DFT results

According to r²SCAN+rVV10, orthorhombic S3Sb2 has a volume of 25 Å3/atom. In the lab, S3Sb2 (Pnma) shows a volume of 24.25 Å³/atom (173 K, diffraction).

At the r²SCAN+rVV10 level, AlCuHg2Te4 (I-42m) shows a volume of 31 Å3/atom.

According to r²SCAN+rVV10, Pt2Se3 (R-3m) has a volume of 20 Å3/atom.

According to r²SCANh, wurtzite GaN (P63mc) has a volume of 11 Å3/atom. Measurements on GaN (P63mc) find a volume of 11.52 Å³/atom (diffraction).

According to DFT (r2SCAN), As4BaCu8 (I4/m) has a volume of 16 Å3/atom. Experiment gives it a volume of 16.69 Å³/atom (diffraction).

At the DFT (r2SCAN) level, Fe3HfO8 (Immm) shows a volume of 11 Å3/atom.

According to HSE06+D3, Se2Zr (P-3m1) has a volume of 24 Å3/atom.

At the r²SCAN+U+rVV10 level, RbFeCl4 (Pnma) shows a volume of 30 Å3/atom. In experiments on it, the volume is 31.08 Å³/atom (293 K, diffraction).

At the DFT (r2SCAN) level, Hf8Zr7TaO32 (P1) shows a volume of 11 Å3/atom.

According to r²SCAN+rVV10, Ba4GeS8Si (Pmc2_1) has a volume of 26 Å3/atom.

At the r²SCAN+rVV10 level, AuIn2Mg4 (I4/mmm) shows a volume of 22 Å3/atom.

At the r²SCANh level, O48Pb15Sb8SrTm8 (P1) (spin polarization neglected) shows a volume of 14 Å3/atom.

According to vdW-DF-cx, FePZr (Pnma) has a volume of 14 Å3/atom.

At the DFT (r2SCAN) level, GaGeMo (P3_212) shows a volume of 15 Å3/atom.

At the DFT (r2SCAN) level, GeHf2 (I4/mcm) shows a volume of 19 Å3/atom.

At the r²SCAN+U level, Li2Ni3Si3O10 (C2/c) shows a volume of 10 Å3/atom.

According to DFT (r2SCAN), Ru2W (Cmcm) (spin polarization neglected) has a volume of 14 Å3/atom.

According to DFT (r2SCAN), MnP-type AsCo has a volume of 13 Å3/atom. Experimentally, AsCo (Pnma) has a volume of 13.52 Å³/atom (diffraction).

According to DFT (r2SCAN), FeIr5 (C2/m) has a volume of 14 Å3/atom.

At the DFT (r2SCAN) level, CrPdTi2 (P4/mmm) shows a volume of 15 Å3/atom.

At the DFT (r2SCAN) level, Ge8Mn3O4S24Sr8Zn (I-4) shows a volume of 23 Å3/atom.

According to DFT (r2SCAN), GeRuSm (P4/nmm) has a volume of 21 Å3/atom. As measured, GeRuSm (Pnma) has a volume of 19.11 Å³/atom (diffraction).

At the r²SCAN+rVV10 level, CaMgO7Si2Sr (P2_1) shows a volume of 13 Å3/atom.

At the DFT (r2SCAN) level, ordered Hf0.5Zr0.5O2 (P2_1) shows a volume of 11 Å3/atom.